| compound | space group | case | theory | mean atomic volume [Å3/atom] | experimental value |
|---|---|---|---|---|---|
| monoclinic ordered GaP0.5As0.5 | Pm | Pm site ordering, fraction of unlike pairs = 56% | GFN1-xTB (tight binding) | 23.2 | - |
| orthorhombic tridymite (silicon dioxide) | C2221 | -2.4% equibiaxial strain in (100) | Vashishta (force field) | 13.8 | unstrained SiO2 (C2221): volume 15.08 Å³/atom (diffraction) |
| PdNi3 | Fm-3m | - | DFT-PBE | 12.2 | - |
| rhombohedral TiMoC | R3m | - | DFT-r2SCAN | 12.7 | - |
| cubic MoF | Fm-3m | at 10 GPa | PET-OMat-S (machine-learned potential) | 16.4 | - |
| monoclinic Ba2SrTi3O9 | Pm | - | DFT-PBE | 13.1 | - |
| monoclinic CdHgZn3Te5 | Cm | Cm site ordering, fraction of unlike pairs = 67% | PET-OMAD-S (machine-learned potential) | 30.4 | - |
| Mn3CuAu2Sn2 | Amm2 | - | PET-OMat-S (machine-learned potential) | 17.0 | - |
| Co2PdGe | Fm-3m | - | SevenNet-l3i5 (machine-learned potential) | 12.8 | - |
| monoclinic Mg3Al2N4 | C2/c | - | DFT-PBE | 11.1 | - |
| tetragonal CuFe7C2 | P4/mmm | -0.5% equibiaxial strain in (001) | DFT (LDA) | 9.9 | - |
| rhombohedral ScTiAl2O6 | R3 | - | SevenNet-l3i5 (machine-learned potential) | 9.9 | - |
| rhombohedral LaY4N5 | R-3m | - | DFT-PBE | 15.5 | - |
| CoNiAl2 | P4/mmm | at 8 GPa | DFT-r2SCAN | 11.1 | - |
| trigonal Hf2SnO6 | P-3m1 | - | MACE-MPA-0 (machine-learned potential) | 11.0 | - |
| tetragonal GeScSbSe4 | I-4m2 | - | PET-OMat-S (machine-learned potential) | 25.3 | - |
| rhombohedral ordered SnSe0.5Te0.5 | R-3m | - | BLYP | 33.4 | - |
| monoclinic Co2Ni2GeSi3 | Pm | - | PET-OMat-S (machine-learned potential) | 12.3 | - |
| rhombohedral ordered PbS0.25Se0.75 | R-3m | +2% uniaxial strain parallel to [11-20] | GFN1-xTB (tight binding) | 25.3 | - |
| hexagonal TiMoN2 | P-6m2 | +2% equibiaxial strain in (0001) | DFT-PBEsol | 10.0 | - |
| Fe2Pt3Ni3 | Cmmm | +3% uniaxial strain along [010] | MACE-MPA-0 (machine-learned potential) | 13.3 | - |
| tetragonal B2SbAs | P-4m2 | - | SevenNet-0 (machine-learned potential) | 16.1 | - |
| cubic RuGe | Pm-3m | - | DFT-r2SCAN | 13.6 | - |
| rhombohedral AuSbTe2 | R3m | - | DFT-PBEsol | 26.4 | - |